* tetragonal GaTi3N (No. 127): PBEsol a 5.657 Å, lattice constant c 4.182 Å, mass density 5.643 g/cm3, mean distance to the closest neighbouring atom 2.170 Å
* InGa3As3N (Pm), +2.4% uniaxial strain along [001]: r²SCAN a 6.314 Å, b 3.865 Å, lattice constant c 6.868 Å, mass density 5.576 g/cm3, mean distance to the closest neighbouring atom 2.237 Å, min. N–1NN distance 1.972 Å
* hexagonal PtRhTi (No. 194): r²SCAN a 4.337 Å, lattice constant c 5.427 Å, mass density 12.99 g/cm3, mean distance to the closest neighbouring atom 2.574 Å
* cubic MgRbCl3 (No. 221): r²SCAN a 5.006 Å, mass density 2.861 g/cm3, mean distance to the closest neighbouring atom 2.710 Å, Rb–neighbour distance averaged over the 12 closest atoms 3.539 Å [measured: MgRbCl3 (6H, P63/mmc): density = 2.77 g/cm³ (single crystal)]
* TaW2B6 (R-3m): r²SCAN a 5.295 Å, lattice constant c 9.898 Å, mass density 12.72 g/cm3, mean distance to the closest neighbouring atom 1.946 Å, min. W–1NN distance 2.329 Å, distance from W to its farthest first-shell neighbor 2.499 Å
* anatase HfO2 (No. 141), -1% uniaxial strain along [001]: r²SCAN a 3.991 Å, lattice constant c 10.37 Å, mass density 8.465 g/cm3, mean distance to the closest neighbouring atom 2.053 Å, min. Hf–1NN distance 2.053 Å, distance from Hf to its farthest first-shell neighbor 2.112 Å [measured: unstrained HfO2 (phase not stated): density = 10.108 g/cm³ (X-ray diffraction)]
* tetragonal ordered Hf0.5Zr0.5NbSi (No. 107): r²SCAN a 3.820 Å, lattice constant c 14.73 Å, mass density 7.908 g/cm3, mean distance to the closest neighbouring atom 2.737 Å
* monoclinic Bi2Sc6PS3 (No. 12): r²SCAN a 6.782 Å, b 11.70 Å, lattice constant c 6.725 Å, mass density 5.388 g/cm3, mean distance to the closest neighbouring atom 2.670 Å, angle β between the conventional lattice vectors a and c 109.7 deg
* alpha-Mg2C3, -2.4% biaxial strain in the (001) plane: r²SCAN a 5.137 Å, b 6.249 Å, lattice constant c 3.800 Å, mass density 2.304 g/cm3, mean distance to the closest neighbouring atom 1.656 Å, min. C–1NN distance 1.319 Å [measured: Mg2C3 (Pnnm): a = 5.279 Å (powder X-ray diffraction, on the paper's own axes); unstrained Mg2C3 (Pnnm): density = 2.204 g/cm³ (X-ray)]
* monoclinic ordered Bi2AsSe1.5S0.5 (No. 8): r²SCAN a 11.18 Å, b 4.142 Å, lattice constant c 13.24 Å, mass density 7.371 g/cm3, mean distance to the closest neighbouring atom 2.632 Å, angle β between the conventional lattice vectors a and c 112.7 deg
* monoclinic ZnN6 (No. 5), +2% uniaxial strain along [100]: r²SCAN a 11.19 Å, b 5.565 Å, mass density 2.507 g/cm3, mean distance to the closest neighbouring atom 1.279 Å, distance from N to its farthest first-shell neighbor 1.222 Å, average transverse strain -0.794 %
* tetragonal Ni2PdHfGe2 (No. 99), +2% biaxial strain in the (001) plane: r²SCAN a 3.837 Å, lattice constant c 6.062 Å, mass density 10.19 g/cm3, mean distance to the closest neighbouring atom 2.453 Å, min. Pd–1NN distance 2.514 Å, distance from Pd to its farthest first-shell neighbor 3.342 Å